1. HfSnSSe3 [P3m1, #156], +2% biaxial strain in the (0001) plane: PBE+D3(BJ) volume 24.8 Å³/atom
2. GeSnO4 [Cmmm, #65]: rigid-ion Morse (force field) bulk modulus 247 GPa
3. ZrSi4C3Ge2 [P3m1, #156]: GGA-PBEsol lattice constant a 3.059 Å, lattice constant c 17.36 Å, density 4.543 g/cm³, mean distance to the nearest neighbour 2.093 Å
4. MnFe2Co [R-3m, #166], +1% uniaxial strain along [11-20]: GGA-PBE (remark: doubtful) net moment 0.98 μB/atom
5. TiO2 [Pca21], at 7.5 GPa: GLLB-SC computed band gap 4.15 eV; vs experiment: TiO2 (anatase, I41/amd) at ambient pressure: band gap 3.23 eV
6. WSnS4 [P-6m2, #187], +2.4% biaxial strain in the (0001) plane: PBE+D3(BJ) strain normal to the (0001) plane -0.858 %
7. SnGeTe2 [Pmn21]: rev-vdW-DF2 energy of formation -0.16 eV/atom
8. L11 NiCu [R-3m], +3% uniaxial strain along [0001], other dimensions held: GGA-PBEsol (remark: doubtful) density of states within about 0.2 eV of the Fermi level 0.853 states/eV per atom, spin polarisation near the Fermi level -19.22 %
9. CoAuSn8 [C222, #21]: r²SCAN volume 23.7 Å³/atom
10. GaRu3C [Pm-3m, #221], on the lattice of ZrRu3C: PET-OMat-S (machine-learned potential) shear modulus (Hill average) 110.3 GPa, Young's modulus (Hill average) 277.9 GPa, elastic constant C11 395.0 GPa, elastic constant C12 91.11 GPa, elastic constant C44 88.87 GPa, Poisson's ratio (Hill average) 0.259
11. TiTaWN3 [Pm, #6]: GGA-PBEsol density of states within about 0.4 eV of the Fermi level 0.210 states/eV per atom
12. trigonal tellurium, -1.5% biaxial strain in the (10-10) plane: r2SCAN+D4 volume 34.3 Å³/atom; vs experiment: unstrained Te (P3121): volume 33.94 Å³/atom (diffraction)
13. TlSbTe2 (thallium antimony telluride) [R-3m, #166]: PBE0@PBE computed band gap 0.81 eV
14. Cd5ZnS5Se [P31m, #157]: PBEsol+D3 energy of formation -0.69 eV/atom
15. W3MoS3Se5 [P3m1, #156], -3% uniaxial strain along [11-20], other dimensions held: PBE+D3(BJ) mean distance to the nearest neighbour 2.456 Å, shortest distance from Se to its first shell of neighbours 2.510 Å, longest distance from Se to its first shell of neighbours 2.538 Å
16. SnGe3 [I-42d, #122]: GGA-PBE energy of formation 0.02 eV/atom
17. La2CoZrO6 [Fm-3m, #225]: r2SCAN+rVV10 (remark: not the ground state) density of states within about 0.2 eV of the Fermi level 0.487 states/eV per atom, spin polarisation near the Fermi level -99.99 %, largest spin moment on one atom 2.587 μB
18. MnFeCo2 [P4/mmm]: MACE-MPA-0 (machine-learned potential) volume 11.7 Å³/atom
19. TiRu2Al [P4/mmm, #123], +3% uniaxial strain along [001]: PBE+SOC density of states within about 0.2 eV of the Fermi level 0.602 states/eV per atom, mean Fermi velocity 3.874 10⁵ m/s
20. diamond-cubic germanium: SCAN volume 23.0 Å³/atom; vs experiment: volume 22.64 Å³/atom (298 K, diffraction)
21. RbF [P63/mmc]: GW (G0W0 from PBE) computed smallest direct gap 8.234 eV; vs experiment: RbF (rock salt, Fm-3m): band gap 10.3 eV (mostly low-temperature values)
22. ZrN (zirconium nitride) [Fm-3m, #225], at 9 GPa: GGA-PBE elastic constant C44 125.2 GPa, Poisson's ratio (Hill average) 0.259, longitudinal speed of sound in a polycrystal 8.277 km/s, transverse speed of sound in a polycrystal 4.719 km/s, elastic Debye temperature 687.1 K; vs experiment: ZrN (Fm-3m) at ambient pressure: C44 138 GPa (295 K, neutron scattering), Poisson's ratio 0.22 (sound velocity), Debye temperature 515 K (calorimetric)
23. SrHgPBr [Pmm2, #25]: PBE+D3(BJ) lattice constant a 4.533 Å, lattice constant b 5.917 Å, lattice constant c 4.359 Å, density 5.667 g/cm³, mean distance to the nearest neighbour 2.763 Å, shortest distance from Br to its first shell of neighbours 3.102 Å
24. Cd4Se3Te [P3m1, #156], +2.4% biaxial strain in the (0001) plane: r2SCAN+D3(BJ) computed smallest direct gap 0.584 eV